Calculated properties

B<sub>2</sub>NP [R3m, No. 160] by DFT (PBEsol) (remark: doubtful: the gap is so narrow that the bands may be crossed or inverted) -> calculated E<sub>g</sub> 0.06 eV
NaCl-type BaO by GW (G₀W₀@PBE) -> calculated E<sub>g</sub> 3.29 eV [lab value: band gap 3.95 eV]
B<sub>3</sub>GaP<sub>4</sub> [P-43m, No. 215], P-42m order by DFT (PBEsol) -> calculated E<sub>g</sub> 0.28 eV
Hg5Se2Te3 [I-4m2] by DFT (PBEsol) -> calculated E<sub>g</sub> 0.00 eV
AlB<sub>2</sub>GaN<sub>4</sub> [Cm, No. 8], Cm order with 46% unlike pairs by DFT (PBEsol) -> calculated E<sub>g</sub> 3.80 eV
ClRb [Fm-3m, No. 225], on the lattice of CsCl by DFT (PBEsol) -> calculated E<sub>g</sub> 4.48 eV [lab value: unstrained ClRb (rocksalt, Fm-3m): band gap 8.2 eV (80 K, direct, Γ15(3/2)-Γ1 interband threshold, optical absorption)]
Al<sub>2</sub>GaInP<sub>4</sub> [Pm, No. 6] by HSE06@PBE -> calculated E<sub>g</sub> 2.09 eV
ordered Ge<sub>0.5</sub>Si<sub>0.5</sub>O<sub>2</sub> [Cmmm, No. 65], -1% biaxial strain in the (001) plane by GW (G₀W₀@PBE) -> calculated E<sub>g</sub> 5.72 eV
ZrSi2N4 [Cc] by HSE06@PBE -> calculated E<sub>g</sub> 3.08 eV
NNbTa [Cm, No. 8], +1.6% biaxial strain in the (001) plane, other dimensions held by DFT (PBE) -> calculated E<sub>g</sub> 0.00 eV
S<sub>4</sub>SnTi [P-3m1, No. 164], -1.6% biaxial strain in the (0001) plane by PBE+D3(BJ) -> calculated E<sub>g</sub> 0.19 eV
B3 OZn, +1.5% uniaxial strain along [111] by WC -> calculated E<sub>g</sub> 0.57 eV [lab value: unstrained OZn (zinc blende, F-43m): band gap 3.27 eV]
cubic AlLaO<sub>3</sub>, +2% uniaxial strain along [110] by HSE06@PBE -> calculated E<sub>g</sub> 4.89 eV [lab value: unstrained AlLaO3 (phase not stated): band gap 5.8 eV]
smithsonite (ZnCO3) [R-3c] by HSE06@PBE -> calculated E<sub>g</sub> 5.85 eV
GeO<sub>2</sub> [P4<sub>1</sub>2<sub>1</sub>2, No. 92], at 6 GPa by GLLB-SC -> calculated E<sub>g</sub> 5.73 eV [lab value: GeO2 (rutile, P42/mnm) at ambient pressure: optical gap 5.35 eV (direct-allowed transition)]
LuO<sub>7</sub>Si<sub>2</sub>Y [C2, No. 5] by HSEsol -> calculated E<sub>g</sub> 6.33 eV